{"formula": "D024 HfPd3", "experimental value": "volume 15.57 Å³/atom (diffraction)", "xc": "vdW-DF3-opt2", "atomic volume [Å3/atom]": 15.7}
{"formula": "ScCu2", "sg": "I4/mmm, #139", "xc": "SCAN", "ΔHf [eV/atom]": -0.29}
{"formula": "inverse spinel CoFe2O4", "sg": "Imma, #74", "xc": "PBE0", "lattice constant a [Å]": 5.934, "b [Å]": 5.891, "unit-cell parameter c [Å]": 8.400}
{"formula": "CsCeCdSe3", "sg": "Cmcm, #63", "experimental value": "band gap 2.4 eV (orthorhombic)", "xc": "r2SCAN meta-GGA", "calculated direct band gap [eV]": 1.10}
{"formula": "cubic Hf3N4", "experimental value": "bulk modulus 227 GPa (powder, compression measurements)", "xc": "rev-vdW-DF2", "bulk elastic modulus [GPa]": 246}
{"formula": "cubic BaSnO3", "sg": "Pm-3m", "xc": "vdW-DF3-opt2", "ΔHf [eV/atom]": -2.42}
{"formula": "PbBiO2Cl", "sg": "Cmcm", "xc": "revPBE+D3", "ΔHf [eV/atom]": -1.32}
{"formula": "wurtzite ZnS", "sg": "P63mc", "experimental value": "ZnS (phase not stated): refractive index 2.356 (298 K); ZnS (wurtzite, P63mc): size of the birefringence 0.02", "xc": "r²SCAN+D3", "remark": "of the electrons alone, at long wavelengths", "RI": 2.32, "birefringence Δn": 0.0240}
{"formula": "DyCuGe", "sg": "P63mc", "experimental value": "a = 4.231, c = 7.179 Å (polycrystal, 300 K, powder XRD)", "xc": "r²SCAN0", "lattice constant a [Å]": 4.225, "unit-cell parameter c [Å]": 7.256}
{"formula": "HgIn2Te4", "sg": "I-42m", "case": "on the r2SCAN+rVV10 structure", "experimental value": "electronic permittivity 8.57 (defect stannite, single crystal, in the basal plane, 300 K, infrared reflectivity)", "xc": "HSE06 hybrid DFT", "remark": "on the structure from r²SCAN+rVV10", "high-frequency dielectric constant ε∞": 9.20}
{"formula": "Ca(OH)2", "sg": "P-3m1", "experimental value": "bulk modulus 39.6 GPa (trigonal portlandite (brucite group), single crystal, Brillouin spectroscopy)", "xc": "RPBE, Reuss's bound, as under hydrostatic pressure", "bulk elastic modulus [GPa]": 4}
{"formula": "Mn2SiO4 olivine", "experimental value": "bulk modulus 128.8 GPa (ultrasonic resonance)", "xc": "DFT (PBEsol)", "bulk elastic modulus [GPa]": 125}
{"formula": "MnWO4", "sg": "P2/c, #13", "experimental value": "bulk modulus 131 GPa (single crystal, high-pressure single-crystal diffraction of Macavei and Schulz)", "xc": "PBE, under hydrostatic pressure", "bulk elastic modulus [GPa]": 117}
{"formula": "rock-salt NaBr", "sg": "Fm-3m", "case": "on the r2SCAN+rVV10 structure", "experimental value": "band gap 7.5 eV (rock-salt, approximate)", "xc": "HSE06 with spin-orbit coupling", "calculated direct band gap [eV]": 5.31}
{"formula": "NiAs-type NiS", "xc": "PBE+U", "calculated direct band gap [eV]": 1.72}
{"formula": "BeAl2O4", "sg": "Pnma", "experimental value": "volume 8.12 Å³/atom (298 K, diffraction)", "xc": "vdW-DF2", "atomic volume [Å3/atom]": 8.6}
{"formula": "Ba2YGaTe5", "sg": "Cmc2_1, #36", "xc": "r2SCAN meta-GGA", "ΔHf [eV/atom]": -1.54}
{"formula": "anti-NiAs-type CrH", "xc": "r²SCAN+D4", "spin magnetic moment μS on the chromium atom [μB]": 2.29}
{"formula": "1T-PtS2", "xc": "r²SCANh", "remark": "the highest of several in any direction", "zone-center LO phonon frequency [cm-1]": 340}
{"formula": "Lu2O3", "sg": "Ia-3", "xc": "HSE06 hybrid DFT", "single-crystal elastic constant C33 [GPa]": 245, "single-crystal elastic constant C44 [GPa]": 83.6, "single-crystal elastic constant C66 [GPa]": 83.6}
{"formula": "alpha-Na2B4O7", "sg": "P-1", "xc": "r2SCAN meta-GGA", "E_coh [eV/atom]": 6.10}
{"formula": "LiAl(PO4)(OH)", "sg": "P-1", "xc": "r2SCAN meta-GGA", "static k value": 6.9}
{"formula": "Rb3Ta2AsS11", "sg": "Cc", "experimental value": "volume 25.67 Å³/atom (100 K, diffraction)", "xc": "DFT (PBE)", "atomic volume [Å3/atom]": 28.7}
{"formula": "defect chalcopyrite CdGa2S4", "sg": "I-4, #82", "experimental value": "a = 5.577, c = 10.08 Å (thiogallate)", "xc": "DFT (PBEsol)", "lattice constant a [Å]": 5.521, "unit-cell parameter c [Å]": 10.186}
{"formula": "β-FeSO4", "experimental value": "FeSO4 (phase not stated): formation enthalpy -928.4 kJ/mol (298 K)", "xc": "B3LYP", "ΔHf [eV/atom]": -1.53}
{"formula": "sanmartinite (ZnWO4)", "xc": "DFT (PBE)", "remark": "the highest of several in any direction", "zone-center LO phonon frequency [cm-1]": 858}
{"formula": "HoAu3", "sg": "Pmmn", "experimental value": "volume 19.13 Å³/atom (diffraction)", "xc": "r²SCAN+rVV10", "atomic volume [Å3/atom]": 19.1}
{"formula": "FeAl2O4 spinel", "xc": "BLYP", "spin magnetic moment μS on the iron atom [μB]": 3.18}
{"formula": "Pb5Ge3O11", "sg": "P3, #143", "experimental value": "volume 16.76 Å³/atom (diffraction)", "xc": "B3LYP", "atomic volume [Å3/atom]": 18.5}
{"formula": "β-NaFeO2-type LiInS2", "case": "single point on the r2SCAN geometry", "experimental value": "band gap 3.57 eV (orthorhombic wurtzite-type (beta-NaFeO2 type), single crystal, 300 K, optical absorption edge)", "xc": "PBE0", "calculated E_gap [eV]": 4.00}
{"formula": "YB6", "sg": "Pm-3m", "experimental value": "bulk modulus 165.9 GPa (cubic CaB6-type, 300 K, synchrotron X-ray diffraction in diamond anvil cell)", "xc": "HSE06+D3", "bulk elastic modulus [GPa]": 188}
{"formula": "tetragonal TlSe", "sg": "I4/mcm", "experimental value": "Debye temperature 180 K (tetragonal)", "xc": "OFR2", "longitudinal sound speed [km s⁻¹]": 2.37, "S-wave velocity VS [km s⁻¹]": 1.27, "TD [K]": 138}